{"compound": "chalcopyrite MgSiAs₂", "space_group": "I-42d, no. 122", "method": "LDA", "atomic volume [Å3/atom]": 22.8}
{"compound": "CdAl4As4S", "space_group": "R3m", "method": "r2SCAN", "remark": "doubtful", "c-axis κ_lat at 300 K [W/m-K]": 7.768}
{"compound": "PtSi2", "space_group": "Fm-3m", "method": "LDA", "average DOS within approximately ±0.4 eV of the Fermi level [states/eV per atom]": 0.317}
{"compound": "TiAuAl", "space_group": "F-43m", "method": "HSE06", "remark": "doubtful: it includes the strain energy of another functional's geometry", "E_form [eV per atom]": -0.46}
{"compound": "Ruddlesden-Popper Sr₂TiO₄", "space_group": "I4/mmm, no. 139", "system": "biaxial ε∥ = +1.5%, (110) plane", "method": "PBEsol+U", "calculated VBM–CBM gap [eV]": 2.42, "experiment": "unstrained Sr2TiO4 (Ruddlesden-Popper n=1 layered perovskite, tetragonal, I4/mmm): band gap = 3.33 eV (powder, UV-Vis diffuse reflectance)"}
{"compound": "C54-TiSi₂", "system": "biaxial ε∥ = +2%, (010) plane", "method": "PBEsol", "EPC constant λ": 0.288, "mean free path le of conduction electrons at 300 K [nm]": 11.01}
{"compound": "rhombohedral ordered HgSe₀.₅Te₀.₅", "space_group": "R3m, no. 160", "system": "(11-20) in-plane biaxial strain of +4.5%, no out-of-plane cell relaxation", "method": "r2SCAN", "strain energy per atom [meV per atom]": 36.50, "average in-plane stress (tensile positive) [GPa]": 3.599}
{"compound": "orthorhombic Si₂Te", "space_group": "Cmcm, no. 63", "system": "at 8 GPa", "method": "r2SCAN+rVV10", "remark": "without LO-TO splitting", "highest phonon wavenumber at q = 0 (without LO–TO splitting) [cm-1]": 544}
{"compound": "monoclinic HfTi₃N₄Br₄", "space_group": "Pm, no. 6", "method": "r2SCAN+D3(BJ)", "calculated density [g/cm3]": 5.793, "mean distance to the closest neighbouring atom [Å]": 2.258, "unit cell dimension a [Å]": 6.016, "unit-cell edge length b [Å]": 3.479, "lattice parameter c [Å]": 9.763, "lattice angle β of the conventional cell [°]": 101.8}
{"compound": "hexagonal In₃BO₃", "space_group": "P6₃/m, no. 176", "method": "PBEsol", "Voigt–Reuss–Hill shear modulus [GPa]": 9.32, "isotropic Young's modulus in the Voigt–Reuss–Hill (VRH) scheme [GPa]": 20.90, "elastic constant C11 [GPa]": 34.12, "elastic constant C12 [GPa]": -16.13, "elastic constant C13 [GPa]": 14.29, "elastic constant C33 [GPa]": 26.79}
{"compound": "tetragonal Cs₂MgH₄", "space_group": "I4/mmm, no. 139", "system": "biaxial ε∥ = +1.2%, (100) plane", "method": "LDA (VWN)", "calculated VBM–CBM gap [eV]": 2.61}
{"compound": "CsPbCO3F", "space_group": "P-6m2", "system": "+0.5% biaxial strain in the (0001) plane", "method": "HSE06", "remark": "without LO-TO splitting", "highest phonon wavenumber at q = 0 (without LO–TO splitting) [cm-1]": 1464, "experiment": "unstrained CsPbCO3F (P-6m2): highest zone-centre phonon = 1407 cm⁻¹ (vibrational spectroscopy)"}